DFT (PBE) predicts that rock-salt yttrium(III) nitride has an a of 4.905 Å. As measured, YN (Fm-3m) has a = 4.877 Å (NaCl type, 296 K). HSE06@PBE gives a sheet of Hf3S5Se (Cm) (2 monolayers) a computed minimum vertical band gap of 1.913 eV. In the lab, bulk Hf3S5Se (alloy, P-3m1) shows a band gap of 1.73 eV (300 K, optical absorption edge). SevenNet-0 (machine-learned potential) gives C substituting for Ge in GeSi7 (R3) (1 in 4) an energy of substitution of 1.02 eV. rSCAN predicts that a neutral missing W atom (site 2 of 2) in MoNbSe8W2 (Pmm2) (24-atom simulation cell, with respect to the elemental phases) (remark: doubtful: it includes the strain energy of another functional's geometry) has a formation enthalpy of 4.91 eV. DFT (PBEsol) gives a neutral native N interstitial in AlN2Sc (P3m1) (36-atom simulation cell, with respect to the elemental phases) a formation enthalpy of 2.45 eV. DFT (PBEsol) gives rock-salt lanthanum monoxide a DOS within ~0.4 eV of E_F of 0.445 states/eV per atom. LAK predicts that GeN4Si2 (Cc) has a computed max. energy gap near E_F of 4.224 eV and a computed ε(lowest unoccupied) − ε(highest occupied) of 4.224 eV. DFT (PBE) gives fcc indium metal an average volume per atom of 27.1 Å3/atom. Experiment gives In (I4/mmm) a volume of 26.14 Å³/atom (diffraction). DFT (PBE) predicts that the (11-20) surface of ferroelectric LiTaO3 (R3c) (10.3 Å film) has an E_vac − E_VBM of 6.94 eV. HSEsol gives a sheet of GeSb2Se2Te2 (R3m) (1L) (remark: doubtful) an E_vac − E_VBM of 4.89 eV. DFT (PBEsol) predicts that AsBa4Bi2PZn2 (Cm) has a computed VBM–CBM gap of 0.46 eV. DFT (PBE) predicts that PVZr(001) surface (Pnma) (film thickness 11.7 Å) has a computed VBM–CBM gap of 0.00 eV. PET-OMat-S (machine-learned potential) predicts that Cl at the Se position (next to 2 Hg and 2 Zn) in HgMgSe4Zn2 (Pmm2) (on 1 of 16 sublattice sites) has an energy of substitution of -0.33 eV. DFT (PBE) predicts that Cs2Se3(100) surface (Cmc21) (film thickness 4.1 Å) has a CBM depth below vacuum of 3.03 eV. PET-MAD-S 1.6 (machine-learned potential) predicts that CaCd3Ge (P4/nmm) has a heat of formation of -0.20 eV per atom. DFT-LDA gives a neutral Al-on-Ge antisite in Ti4AlGeC2 (P-6m2) (under -1.2% of biaxial strain in the (0001) plane (on the ordered crystal's own axes), 32-atom cell) a DOS within ~0.4 eV of E_F of 0.397 states/eV per atom. HSE06@PBE gives zinc silicon nitride(11-20) surface (P3m1) (film thickness 7.6 Å) a CBM depth below vacuum of 3.69 eV. r2SCAN+D4 predicts that a sheet of indium(II) sulfide (C2/m) (1L) has a hole effective mass (harmonic mean over directions) of 0.548 m_0. DFT (PBEsol) predicts that Zn substituting for In in ScCu2InO4 (P-3m1) (under -1% of biaxial strain in the (0001) plane, 1 in 4) (remark: doubtful) has a net spin magnetisation per cell of 1 μB. HSE06@PBE predicts that B2MgO6Sr2 (C2/m) has a computed minimum vertical band gap of 6.379 eV. Experimentally, it has an optical gap of 7.21 eV (single crystal, UV cut-off edge in transmission). DFT-LDA predicts that the (110) surface of rock-salt HfN (Fm-3m) (9.5 Å film) has a DOS within ~0.2 eV of E_F of 0.429 states/eV per atom. DFT (PBE) gives Zn6AlGa3O12 (Pm) a heat of formation of -1.70 eV per atom. DFT (PBEsol) predicts that CuNbO3(11-20) surface (R-3c) (film thickness 5.1 Å) has a surface formation energy of 0.76 J/m². r2SCAN+rVV10 gives Pb at the Al position in B20 AlPt (on 1 of 16 sublattice sites) (remark: doubtful: it includes the strain energy of another functional's geometry) an energy of substitution of 3.17 eV.